{"formula": "K2NiF4-type Ba2ZrO4", "xc": "GGA-PBEsol", "theoretical direct band gap [eV]": 3.127}
{"formula": "trigonal ordered ZnS0.5Se0.5", "sg": "P3m1, No. 156", "case": "+1.6% (0001) biaxial strain", "xc": "GGA-PBEsol", "B_0 [GPa]": 65}
{"formula": "In3P2Sb", "sg": "I-4m2", "xc": "mBJ", "theoretical energy gap [eV]": 0.73}
{"formula": "wurtzite aluminium nitride", "xc": "DFT-LDA", "V/N [Å³/atom]": 10.3, "measured": "volume = 10.43 Å³/atom (diffraction)"}